First-principles data

formula	symmetry	case	functional	remark	result	lab value
ScRhZn<sub>4</sub>	F-43m, cubic	+2.4% uniaxial strain parallel to [001]	DFT-PBEsol	doubtful	static k value 61.6	-
Ti<sub>3</sub>MoIr<sub>2</sub>	Cmmm, orthorhombic	biaxially strained by -1% in the (001) plane	DFT-r2SCAN	without LO-TO splitting	highest phonon wavenumber at q = 0 (without LO–TO splitting) 302 1/cm	-
Pb<sub>2</sub>Sb<sub>2</sub>O<sub>7</sub>	Imma, orthorhombic	-	DD-RSH-CAM	-	calculated direct gap E<sub>g</sub>,dir 4.111 eV	-
CoCuNi<sub>2</sub>	P2/m, monoclinic	-	MACE-MPA-0 (machine-learned potential)	-	bulk elastic modulus 187 GPa	-
IrCo<sub>2</sub>Al<sub>3</sub>	P4/mmm, tetragonal	-	DFT-r2SCAN	-	calculated VBM–CBM gap 0.00 eV	-
BaSrCuZn	R3m	-	SevenNet-l3i5 (machine-learned potential)	-	atomic volume 37.2 Å³/atom	-
LaAlO<sub>3</sub>	P2<sub>1</sub>/m, monoclinic	-	DFT-PBEsol	-	atomic volume 13.9 Å³/atom	LaAlO3 (Pm-3m): volume 11.08 Å³/atom (diffraction)
MgCd<sub>3</sub>SeTe<sub>3</sub>	Amm2, orthorhombic	-	PET-OMat-S (machine-learned potential)	-	bulk elastic modulus 36 GPa	-
Si<sub>2</sub>CGe	P-4m2, tetragonal	at 5 gigapascals	r2SCAN+D3(BJ)-ATM	-	near-Fermi-level density of states (DOS, window half-width ≈ 0.2 eV) 0.148 states/eV per atom	-
Ti<sub>3</sub>Fe<sub>2</sub>Ni	P4/mmm, tetragonal	-	PET-OMat-S (machine-learned potential)	-	maximum phonon frequency at Γ (simulation cell) 311.5 1/cm	-
WPt	P-1, triclinic	-	r2SCAN+SOC	-	atomic volume 15.3 Å³/atom	-
Ba<sub>2</sub>SrPbPt<sub>2</sub>O<sub>6</sub>	Cm, monoclinic	biaxially strained by -0.8% in the (010) plane	DFT-HSE06	-	lowest zone-center optical phonon frequency (negative if imaginary) 22.68 1/cm	-
Na<sub>2</sub>Ag<sub>2</sub>TiSe<sub>4</sub>	C222, orthorhombic	-	r2SCAN+rVV10	-	atomic volume 25.5 Å³/atom	-
MgZn<sub>4</sub>SeTe<sub>4</sub>	Imm2, orthorhombic	+1.2% uniaxial strain parallel to [001]	TPSS	-	calculated direct gap E<sub>g</sub>,dir 1.443 eV	-
LiCu<sub>3</sub>	Pmm2, orthorhombic	-	DFT-r2SCAN	-	intrinsic resistivity at 300 K 4.5 uOhm cm	-
Tl<sub>3</sub>SbSe<sub>3</sub>	R3m, rhombohedral	constrained to the Tl<sub>3</sub>AsSe<sub>3</sub> lattice	DFT-HSE06	-	calculated VBM–CBM gap 1.04 eV	-